Simulation summary

Formula; Space group; Case; experiment; Theory; Remark; Volume [Å^3/atom]
Cd4S4SeZn; R3m; -; -; r2SCAN; -; 24.8
WMoSiGe3; Cm; -; -; LDA; -; 14.3
anti-rutile NTi2; -; -; volume 12.37 Å³/atom (diffraction); GFN1-xTB (tight binding); -; 12.3
N2Te3O2; C2/c; -; -; rVV10; doubtful; 18.5
Ir6Cd3Al2Ga; Cmmm; -; -; PET-OMat-S (machine-learned potential); -; 15.5
In2YZn; P4/mmm; -; -; r2SCAN; -; 22.4
AlLa2Pb; Amm2; -; -; MS0; -; 31.3
Cd2MgS3; I-4m2; uniaxial [001] strain of +1%; -; PET-OMAD-S (machine-learned potential); -; 24.0
AsCu2Mg2P; Imma; -; -; HSE06; -; 15.9
Nb2RuTa2; I4/mmm; -; -; r2SCAN; -; 17.0
SrSeO4; I41/a; -1.5% biaxial strain in the (001) plane; unstrained SrSeO4 (P21/c): volume 14.52 Å³/atom (diffraction); vdW-DF-cx; -; 13.9
BeCdS4Zn2; R3m; -; -; LDA; -; 18.6
Cd2Gd2Ge4NiPt; C222; -; -; HSE06; -; 19.1
Ge2LaNi2Ti; P-3m1; -; -; HSE06; -; 17.2
SrNi2Ge; P63/mmc; -; -; GAM; -; 19.8
Cd4MgTe5; I-4m2; (001) plane strained biaxially by -3%; -; r2SCANh; -; 34.0
Ca3LaPd2Zn4; C2; -; -; SG4; -; 21.6
BaIr2Sb2; I4/mmm; -; -; LDA; -; 23.6
HgP2Rb4; R-3m; -; -; r2SCAN+SOC; -; 40.1
Ti4S5Te3; P3m1; +2.4% uniaxial strain along [11-20]; -; r2SCAN+D3(BJ); -; 22.6
ClCsO6Ti; P312; -; -; r2SCAN; -; 15.4
Co3Cr2FeTa6; Immm; -; -; SevenNet-l3i5 (machine-learned potential); -; 14.5
C15 Cr2Nb; Fd-3m; uniaxial [110] strain of -1.2%; unstrained Cr2Nb (Fd-3m): volume 14.13 Å³/atom (diffraction); PBEsol; -; 13.5
AuCNO; Cmcm; -; -; r2SCAN+D3(BJ); -; 15.1